{"formula": "tetragonal BaNa2Y", "sg": "P4/mmm, No. 123", "case": "same cell size and shape as BaCa2Y", "xc": "LDA", "density of electronic states g(E) within roughly 0.2 eV on either side of the Fermi level [states/eV per atom]": 1.701, "mean carrier speed at the Fermi energy [10⁵ m/s]": 2.255}
{"formula": "TaNbV2O10", "sg": "Amm2", "xc": "TASK", "remark": "doubtful", "direction-averaged hole mass m_h (harmonic mean) [m0]": 1.638}
{"formula": "rhombohedral Ta4Mo", "sg": "R-3m, No. 166", "xc": "PBEsol", "remark": "without LO-TO splitting", "ω_max(Γ) [cm^-1]": 207}
{"formula": "tetragonal SrLa2YRu", "sg": "P4/mmm, No. 123", "xc": "PBEsol", "V/N [A^3/atom]": 34}
{"formula": "triclinic Ba2LaRuO6", "sg": "P-1, No. 2", "case": "under an applied pressure of 4 GPa", "xc": "r2SCAN", "remark": "not the ground state", "maximum spin magnetic moment on a single atom [μ_B]": 1.802, "experiment": "Ba2LaRuO6 (P-1) at ambient pressure: ordered moment 1.96 μB (powder, for Ru, neutron diffraction)"}
{"formula": "monoclinic Li5H4F", "sg": "C2/m, No. 12", "xc": "PET-MAD-S 1.6 (machine-learned potential)", "softest optical mode frequency at q = 0 (negative if unstable) [cm^-1]": 234.9}
{"formula": "hexagonal Ag3Zn", "sg": "P63/mmc, No. 194", "xc": "HSE06", "density of electronic states g(E) within roughly 0.2 eV on either side of the Fermi level [states/eV per atom]": 0.224}
{"formula": "AlBNP", "sg": "Pmc21", "case": "+3% biaxial strain in the (100) plane", "xc": "HSE06", "calculated electronic band gap [eV]": 1.5}